formula & space group & case & method & remark & V/N [Å³/atom] & experiment \\
\hline
ZrTi₃O₈ & #6 & - & SevenNet-0 (machine-learned potential) & - & 18.2 & - \\
HfTiSi₂ & #31 & uniaxial strain ∥ [100]: +2% & SevenNet-0 (machine-learned potential) & - & 16.1 & - \\
tetragonal Ruddlesden-Popper Sr3Hf2O7 & I4/mmm & at 4.5 GPa & PET-OMat-S (machine-learned potential) & - & 14.5 & - \\
PdSi & Pmmn & at 1.5 GPa & DFT-PBEsol & - & 13.8 & PdSi (Pnma) at ambient pressure: volume = 14.65 Å³/atom (diffraction) \\
ZrTiGeSi3 & C2 & -1% biaxial strain in the (001) plane & PET-OMat-S (machine-learned potential) & - & 15.7 & - \\
Co₂ZnC & #225 & - & DFT-PBEsol & - & 9.4 & - \\
Ag₄InBi & #187 & under 8 GPa pressure & MACE-MPA-0 (machine-learned potential) & - & 19.5 & - \\
PtNi6CuAl8 & Pmmm & -1% uniaxial strain along [001] & DFT (LDA) & - & 11.9 & - \\
NaLaTi2O6 & P4/mmm & - & LAK & - & 12.0 & - \\
MgCdS₂ & #123 & - & PET-MAD-S 1.6 (machine-learned potential) & - & 19.1 & - \\
AlB₃N₃P & #25 & - & revPBE+D3(BJ) & - & 12.6 & - \\
vanadyl molybdate & #107 & - & CHGNet 0.3.0 (machine-learned potential) & - & 17.3 & VMoO5 (P4/n): volume = 13.30 Å³/atom (diffraction) \\
LiScTe2 & R3m & - & SevenNet-0 (machine-learned potential) & - & 34.1 & - \\
BAlSb₂ & #115 & uniaxial strain ∥ [110]: +2.4% & DFT-PBEsol & - & 23.3 & - \\
PbFe2HfO6 & R32 & - & PET-OMat-S (machine-learned potential) & not the ground state & 12.0 & - \\
Zn₄SSe₂Te & #25 & uniaxial strain ∥ [100]: -1% & vdW-DF-cx & - & 23.1 & - \\
HFeO₂ & #31 & under biaxial strain of +0.8% in the (001) plane & DFT-PBEsol & - & 6.9 & unstrained HFeO2 (Cmc21): volume = 9.32 Å³/atom (diffraction) \\
GaAlAs₂ & #156 & under biaxial strain of -1% in the (0001) plane & AM05 & - & 22.5 & - \\
BaSr₂Sn₃O₉ & #123 & - & rigid-ion Morse (force field) & - & 13.7 & - \\
ZrTaVSi₆ & #3 & uniaxial strain ∥ [010]: -0.75% & DFT-PBE & - & 14.7 & - \\
Pd₂SeS₃ & #7 & - & rev-vdW-DF2 & - & 19.5 & - \\
WMoO6 & Imma & -1.5% biaxial strain in the (001) plane & DFT-r2SCAN & - & 13.9 & - \\
Cu₂In₂Se₃S & #5 & uniaxial strain ∥ [010]: +0.8% & WC & - & 23.8 & - \\
Ni4SiGe3 & Pmn21 & - & PET-OMat-S (machine-learned potential) & - & 13.3 & - \\
La₃CI₅ & #2 & - & DFT-PBEsol & - & 36.7 & - \\
Ti2Nb2CN3 & Pmmm & +0.5% uniaxial strain along [010] & DFT-PBEsol & - & 10.1 & - \\
Pb₃HfTi₂O₉ & #65 & under 4 GPa pressure & DFT-r2SCAN & - & 12.6 & - \\
TaNbGe₂Si₂ & #8 & - & PET-OMAD-S (machine-learned potential) & - & 15.2 & - \\
MgPtO2 & R-3m & - & MACE-MPA-0 (machine-learned potential) & - & 11.8 & - \\
MgMnSe₂ & #115 & - & DFT (LDA) & - & 24.2 & - \\
Sc₄InAl₃N₈ & #12 & uniaxial strain ∥ [100]: +1% & PET-OMat-S (machine-learned potential) & - & 10.6 & - \\
NiCu₄Zn₅ & #123 & - & DFT-PBE & - & 12.9 & - \\